First-principles data

1. Mg3Ru2 [P4132], +0.5% biaxial strain in the (001) plane: DFT-PBE volume 17 Å³/atom; vs lab value: unstrained Mg3Ru2 (P4132): volume = 16.68 Å³/atom (293 K, diffraction)
2. CuMnP [No. 129]: WC net magnetic moment 0.0 μB/atom
3. GeSi₂ [No. 15], (001) in-plane biaxial strain of -2.4%: DFT-PBE (remark: doubtful) energy relative to the unstrained cell 16.20 meV/atom
4. TaV2WO8 [Cmm2]: DFT-PBEsol (remark: not the ground state; doubtful) largest spin moment on one atom 1.219 μB
5. NiAs-type BaO [P63/mmc], -1% biaxial strain in the (0001) plane: PBE0+SOC theoretical band gap 4.5 eV; vs lab value: unstrained BaO (Fm-3m): band gap = 3.9 eV
6. Ru3PtPdNi [Pmm2], +2% biaxial strain in the (001) plane: CHGNet 0.3.0 (machine-learned potential) volume 14 Å³/atom
7. 10H-zinc sulphide [No. 186], uniaxial strain ∥ [11-20]: +3%: PBEsol+D3 theoretical band gap 2.2 eV; vs lab value: unstrained ZnS (phase not stated): band gap = 3.6 eV (300 K)
8. dhcp aluminum, +0.75% shear deformation between [1-100] and [11-20]: DFT-PBE (remark: without LO-TO splitting) highest zone-center phonon frequency 314 cm-1
9. CdZn₃Te₄ [No. 8], at 12 GPa: DFT-PBE theoretical smallest direct gap 1.085 eV
10. ScAlN₂ [No. 166]: DFT-PBEsol lowest optical phonon at the zone centre (negative if imaginary) 217.3 cm⁻¹, mean electronic relative permittivity 8.107
11. CoAg [No. 65]: PW91 density of states within about 0.2 eV of the Fermi level 0.974 states/eV per atom, spin polarisation near the Fermi level -68.98 %, largest spin moment on one atom 1.733 μB
12. TiSn₃S₄Se₄ [No. 156]: PET-OMAD-S+D3(BJ) (machine-learned potential) formation energy -0.6 eV/atom
13. BiTe [Fm-3m], +0.5% biaxial strain in the (110) plane: PET-OMAD-S (machine-learned potential) energy relative to the unstrained cell 0.147 meV/atom, mean in-plane stress, positive in tension 0.149 GPa
14. tetragonal PTO [No. 99], +1% biaxial strain parallel to (001), zero out-of-plane strain: DFT-PBE mean distance to the nearest neighbour 1.997 Å, shortest distance from Pb to its first shell of neighbours 2.489 Å, longest distance from Pb to its first shell of neighbours 2.489 Å
15. FePdCo2 [I4/mmm], +2.4% biaxial strain in the (001) plane: DFT-r2SCAN net magnetic moment 1.8 μB/atom
16. In2AlSb3 [C222]: r2SCAN+D4 (remark: doubtful: it includes the strain energy of another functional's geometry) energy relative to the I-4m2 order -2.797 meV/atom